First-principles data

PBEsol gives a neutral Sb vacancy (site 2 of 2) in Ge2Sb2Te5 (Cm) (36-atom cell, from the pure elements) (remark: doubtful: it includes the strain energy of another functional's geometry) a ΔE_f of 1.58 eV. optB88-vdW gives the (110) surface of zinc-blende BiIn (14.2 Å film) (remark: doubtful: it includes the strain energy of another functional's geometry) an E_surf of 0.34 J/m². HSE06 gives the (11-20) surface of Al4AsSb3 (R3m) (10.7 Å film) a CBM depth below vacuum of 4.17 eV. r2SCAN predicts that Ga substituting for Zn (site 2 of 2) in MgZnO2 (P3m1) (1 in 8) has an energy of substitution of 0.37 eV. LDA gives Cu_Ag in Al6Ag (C2/m, #12) (1 in 4) (remark: doubtful) a density of states within about 0.4 eV of the Fermi energy of 0.371 states/eV per atom. r2SCAN+rVV10 gives C_N (next to 6 Hf) in ordered Hf0.4Ti0.6N (R-3m, #166) (6.67% C) a density of states within about 0.4 eV of the Fermi energy of 0.374 states/eV per atom. PBE0 gives the (11-20) surface of ordered GaP0.6As0.4 (R3m, #160) (7.9 Å film) a calculated electronic band gap of 2.51 eV. In experiments on bulk GaP0.6As0.4 (alloy, F-43m), the band gap is 2.1 eV (300 K). PBE0@PBE gives the (110) surface of C (Fd-3m, #227) (5.1 Å film, hydrogen-capped) a CBM depth below vacuum of 0.59 eV. HSEsol predicts that the (010) surface of marcasite-type RuSb2 (Pnnm, #58) (13.3 Å film) (remark: doubtful: the step to a band edge, which was taken from another method's bands, may not hold here) has a calculated minimum direct band gap of 0.755 eV. Experiment gives bulk RuSb2 (orthorhombic marcasite-type, Pnnm) a smallest direct gap of 0.79 eV (single crystal, along c, infrared reflectivity). LDA gives a (101) film of GeO2 (about 7 Å thick, with S for the outermost O) a nearest-neighbor distance averaged over all atoms of 1.942 Å, a vertical distance between the top and bottom atoms of 7.520 Å and a shortest interatomic distance between a substituted site and the remainder of the film of 2.204 Å. PBEsol gives VTa2C3 (I4/mmm, #139) an elastic modulus C33 of 679.7 GPa, an elastic modulus C44 of 175.3 GPa and a Voigt-Reuss-Hill Poisson ratio ν_VRH of 0.224. PBEsol predicts that the (110) surface of CoAgAl2 (P4/mmm) (8.0 Å film) has a density of states within about 0.2 eV of the Fermi energy of 0.493 states/eV per atom, a spin polarization near the Fermi level of -4.03 % and a largest on-site spin moment of 0.051 Bohr magnetons. r2SCAN gives Ge4Si3 (Cm) a calculated widest gap in the density of states around E_F of 0.622 eV and a calculated highest occupied to lowest unoccupied eigenvalue gap of 0.622 eV. HSE06 predicts that Sb_Mg (site 3 of 3) in ZnMg6O7 (C2/m, #12) (1 in 18) has a calculated widest gap in the density of states around E_F of 1.948 eV, a calculated highest occupied to lowest unoccupied eigenvalue gap of 1.182 eV, a net spin magnetisation per cell of 1 Bohr magnetons and a largest on-site spin moment of 0.233 Bohr magnetons. rVV10 gives the (001) surface of InYN2 (I41/amd, #141) (9.4 Å film) a WF of 4.19 eV. r2SCAN gives a (001) film of Sr2CuO4 (about 12 Å thick (on the ordered crystal's own axes), with Pb for the outermost Sr) a WF of 5.10 eV. MACE-MPA-0 (machine-learned potential) predicts that NaLiTaNbO6 (R3) has an elastic modulus C44 of 18.17 GPa, a largest normal-mode wavenumber at the simulation cell's Brillouin-zone center of 769.7 cm-1, a Voigt-Reuss-Hill Poisson ratio ν_VRH of 0.278, a longitudinal acoustic velocity (polycrystalline average) of 4.596 km s⁻¹, an aggregate shear-wave velocity V_S of 2.550 km s⁻¹ and a θ_D^el of 363.3 K. PBEsol gives ordered AlAs0.5Sb0.5 (P3m1, #156) a unit-cell parameter a of 4.176 Å, a c-axis lattice parameter of 6.889 Å, a density of 4.000 g cm⁻³, a nearest-neighbor distance averaged over all atoms of 2.520 Å and an average distance from As to its 4 nearest neighbors of 2.510 Å. PBEsol predicts that the (110) surface of Ta2O5 (Cmmm, #65) (11.1 Å film) has an ionization energy of 6.55 eV. PBEsol predicts that Cu substituting for Rh in RuRhAl2 (P4/mmm) (1 in 8) has a unit-cell parameter a of 4.179 Å, a c-axis lattice parameter of 3.002 Å, a doped-site bond distance d_avg, averaged over the 8 nearest neighbours of 2.601 Å and a volumetric strain based on volume per atom of -0.108 %. PBEsol gives Va_N^× (next to 4 Al) in Al2ScN3 (P63mc, #186) (48-atom cell) (remark: doubtful) a net spin magnetisation per cell of 0.188 Bohr magnetons and a largest on-site spin moment of 0.010 Bohr magnetons. r2SCAN+D3(BJ) gives a sheet of MoSeTe (Pnma) (3 layers) an ionization energy of 5.02 eV. MS2 predicts that the (11-20) surface of wurtzite AlAs (P63mc, #186) (12.1 Å film) has an ionization energy of 5.66 eV. When AlAs (F-43m) is measured, the ionisation energy is 6 eV. r2SCAN predicts that WZrSi (P31m, #157) has a density of states within about 0.4 eV of the Fermi energy of 0.792 states/eV per atom. PW91 predicts that the (001) surface of cubic ZrN (18.2 Å film) (remark: doubtful: it includes the strain energy of another functional's geometry) has an E_surf of 1.39 J/m². PBE gives Ni_Ir^× in IrNi3Ge2Si2 (I4mm, #107) (32-atom cell) a density of states within about 0.4 eV of the Fermi energy of 0.234 states/eV per atom. PBEsol+D3(BJ) predicts that the (0001) surface of rhombohedral Bi (15.5 Å film) (remark: doubtful: it includes the strain energy of another functional's geometry) has an E_surf of 0.55 J/m². Experimentally, Bi (phase not stated) has a mean surface energy of 0.5 J/m² (513 K). revPBE predicts that Hg4SeSTe2 (Pm, #6) (remark: doubtful: it includes the strain energy of another functional's geometry) has an enthalpy of mixing ΔH_mix from the P3m1 end members Hg2SeTe and Hg2STe of -0.277 meV atom⁻¹. MACE-MPA-0 (machine-learned potential) gives GaIn2PAs2 (Imm2, #44) a bulk elastic modulus of 59 GPa. PBEsol predicts that Al_Si (next to 4 Si) in Si3C (P-4m2, #115) (16.7% Al) has a density of states within about 0.4 eV of the Fermi energy of 0.293 states/eV per atom. r2SCAN+D3(BJ) gives Sb_S (site 2 of 4) in ordered W0.75Mo0.25S2 (P-6m2, #187) (1 in 24) (remark: doubtful: the moment doesn't fit the electron count, so bands are partly filled on this k-mesh) a net spin magnetisation per cell of 0.875 Bohr magnetons and a largest on-site spin moment of 0.131 Bohr magnetons. rev-vdW-DF2 predicts that VMoTe4 (Pmma, #51) has a cell volume per atom of 24.8 Å³/atom.